* Pd2Cd3 (P-3m1): PBEsol (remark: without LO-TO splitting) top optical phonon 187 cm-1
* SnSiO4 (I-4): PBEsol bulk modulus 20 GPa
* MoNbN2 (#44): PBEsol (remark: without LO-TO splitting) top optical phonon 581 cm-1
* beta-brass (ZnCu) (#221), +1% biaxial strain in the (111) plane: PBEsol lowest optical phonon at the zone centre (negative if imaginary) 198.5 cm⁻¹
* rutile iridium oxide: PBEsol energy of formation -0.88 eV/atom; vs measured: formation enthalpy = -242 kJ/mol
* AlGaAs2 (#156), +1.2% uniaxial strain along [0001]: PBEsol (remark: without LO-TO splitting) top optical phonon 351 cm-1
* NiMgAs (#216): PBEsol energy of formation -0.43 eV/atom
* cubic cerium dioxide, -1.5% biaxial strain in the (001) plane: MS2 volume 13.0 Å³/atom; vs measured: unstrained CeO2 (Fm-3m): volume = 13.19 Å³/atom (295 K, diffraction)
* ZnCdS2 (#115): PBEsol mean electron mass 0.14 m_e
* HfSiC2 (P-4m2), -3% uniaxial strain along [100]: SCAN volume 12.8 Å³/atom
* Mg2Pb (Fm-3m): LDA lowest optical phonon at the zone centre (negative if imaginary) 178.6 cm⁻¹
* Al2GaP2Sb (#119): PET-OMat-S+D3(BJ) (machine-learned potential) elastic constant C44 45.61 GPa, Poisson's ratio (Hill average) 0.280, Vickers hardness (empirical estimate) 5.518 GPa, longitudinal speed of sound in a polycrystal 5.678 km/s, transverse speed of sound in a polycrystal 3.138 km/s, elastic Debye temperature 366.4 K
* scheelite-type zirconium germanate: SCAN mean electron mass 0.90 m_e
* alpha′-InAg3 (#221), at 7.5 GPa: PBEsol (remark: doubtful) density of states within about 0.2 eV of the Fermi level 0.275 states/eV per atom
* TiW2CN2 (P-6m2): PBE energy of formation -0.76 eV/atom
* Al5MoNbTi (#123): r2SCAN (remark: doubtful: it includes the strain energy of another functional's geometry) energy of formation -0.32 eV/atom
* InB3P4 (#115): GFN1-xTB (tight binding) (remark: without LO-TO splitting) top optical phonon 706 cm-1
* TaP (I41md), at 4 GPa: PBEsol lattice constant a 3.294 Å, lattice constant c 11.21 Å, density 11.58 g/cm³, mean distance to the nearest neighbour 2.497 Å, shortest distance from Ta to its first shell of neighbours 2.497 Å, longest distance from Ta to its first shell of neighbours 2.506 Å; vs measured: TaP (I41md) at ambient pressure: a = 3.318, c = 11.339 Å (295 K, powder X-ray diffraction); TaP (NbAs type, I41md) at ambient pressure: density = 10.9 g/cm³
* AlB2-type VB2 (P6/mmm): AM05 density of states within about 0.2 eV of the Fermi level 0.389 states/eV per atom, mean Fermi velocity 5.034 10⁵ m/s, Drude plasma energy (mean over directions) 6.184 eV, Drude plasma energy (in the basal plane) 5.895 eV, Drude plasma energy (along c) 6.724 eV, resistivity times mean free path, ρλ (mean over directions) 7.049 10⁻¹⁶ Ω m²
* famatinite-type Ga3InP4 (#121): PBEsol energy of formation -0.34 eV/atom
* GeSi3 (#42), -1% uniaxial strain along [100]: GFN1-xTB (tight binding) (remark: doubtful: the gap is so narrow that the bands may be crossed or inverted) calculated smallest direct gap 0.392 eV
* Al5TaTi2 (#123): PET-OMAD-S (machine-learned potential) volume 15.7 Å³/atom
* IrCu (P4/mmm), on the lattice of NiCu: PBE calculated band gap 0.00 eV
* CaMgO2 (#166): PBEsol elastic constant C33 273.3 GPa, elastic constant C44 89.13 GPa, Poisson's ratio (Hill average) 0.231, longitudinal speed of sound in a polycrystal 8.400 km/s, transverse speed of sound in a polycrystal 4.970 km/s, elastic Debye temperature 727.8 K
* Al2Sr (#227), on the lattice of LaAl2: PBE density of states within about 0.2 eV of the Fermi level 0.476 states/eV per atom
* rock-salt HfN (Fm-3m), at 12 GPa: PBEsol bulk modulus 345 GPa; vs measured: HfN (Fm-3m) at ambient pressure: bulk modulus = 260 GPa
* sodium titanium disulfide (NaTiS2) (#166): LDA volume 16.9 Å³/atom; vs measured: volume = 17.87 Å³/atom (diffraction)
* Zn2STe (#115): PBE calculated band gap 0.99 eV; vs measured: ZnS0.5Te0.5 (alloy): band gap = 2.36 eV
* TiTaN (P3m1): RPBE calculated band gap 0.00 eV
* GaInN2 (#156), -2% biaxial strain in the (0001) plane: PBE volume 13.5 Å³/atom
* Ru3OsAl8 (Immm): PBEsol bulk modulus 185 GPa
* rock-salt titanium carbide: r2SCAN volume 10.2 Å³/atom; vs measured: volume = 10.13 Å³/atom (diffraction)